Q: What does LDA give for PtAu4 (space group Im-3m)?
A: The heat of formation is 0.7 eV/atom.

Q: What does SevenNet-0 (machine-learned potential) give for Fe5Co4Pd (space group P4/mmm) (remark: doubtful: it relaxed to a cell whose proportions differ from the given one's by over 8%)?
A: The C44 is 72.38 GPa, the polycrystalline Poisson's ratio ν (Hill average) is 0.329, the polycrystalline longitudinal elastic wave velocity v_l is 4.271 km/s, the transverse elastic wave velocity in the polycrystal is 2.154 km/s and the Θ_D (elastic) is 314.8 K.

Task: estimate the PBE result for SrHfO3 (space group P4/mbm).
Answer: heat of formation -3.3 eV/atom
When SrHfO3 (Pnma) is measured, the formation enthalpy is -3.6969 eV/atom (298 K).

Q: What does HSEsol give for BaFe2P2O8 (space group P-1)?
A: The calculated VBM–CBM gap is 2.7 eV.
In the lab, BaFe2P2O8 (R-3) shows an optical gap of 1.5 eV (optical spectroscopy).

Task: estimate the SCAN result for PdPtSi2 (space group Pmc2_1).
Answer: density of states within about 0.2 eV of the Fermi energy 0.241 states/eV per atom

Task: estimate the GW (G₀W₀@PBE) result for CuAu-ordered Al0.5In0.5As (space group P-4m2) (+1.6% strain along the [110] axis, no transverse cell relaxation).
Answer: calculated VBM–CBM gap 1.0 eV

Q: What does PBE give for SnGe2O6 (space group C2) (+2.4% biaxial strain parallel to (001), zero out-of-plane strain)?
A: The strain energy is 2.471 meV/atom and the mean in-plane stress (negative in compression) is 1.360 GPa.

Task: estimate the MACE-MPA-0 (machine-learned potential) result for BiRuO3 (space group R3m) (remark: without LO-TO splitting).
Answer: highest-frequency Γ mode without LO–TO splitting 553 cm⁻¹

Q: What does HSEsol give for RbVCrO6 (space group Imma)?
A: The calculated minimum direct energy gap is 1.885 eV.

Q: What does MACE-MPA-0 (machine-learned potential) give for InGaAl2O6 (space group Cm)?
A: The frequency of the lowest Γ-point optical mode (negative values denote imaginary frequencies) is 96.54 cm⁻¹.

Task: estimate the rev-vdW-DF2 result for ordered Mo0.5W0.5Se2 (space group P-6m2).
Answer: heat of formation -0.6 eV/atom

Task: estimate the PBE+D3(BJ) result for Bi3SbTe6 (space group R3m) (biaxially strained by -1% in the (0001) plane).
Answer: calculated minimum direct energy gap 0.213 eV

Q: What does revTPSS give for YPbSbI2 (space group P-6m2)?
A: The calculated VBM–CBM gap is 0.7 eV.

Task: estimate the PBE result for Al4N3P (space group Pm) (biaxially strained by +0.5% in the (001) plane).
Answer: mean atomic volume 13 A^3/atom

Q: What does rigid-ion Morse (force field) give for Ba2ZrTiO6 (space group P4mm) (-3% biaxial strain in the (110) plane, other dimensions held) (remark: doubtful; without LO-TO splitting)?
A: The highest-frequency Γ mode without LO–TO splitting is 1047 cm⁻¹.

Q: What does PET-OMAD-S (machine-learned potential) give for Sn (space group P43212)?
A: The mean atomic volume is 30 A^3/atom.
In experiments on Sn (I41/amd), the volume is 27.05 Å³/atom (diffraction).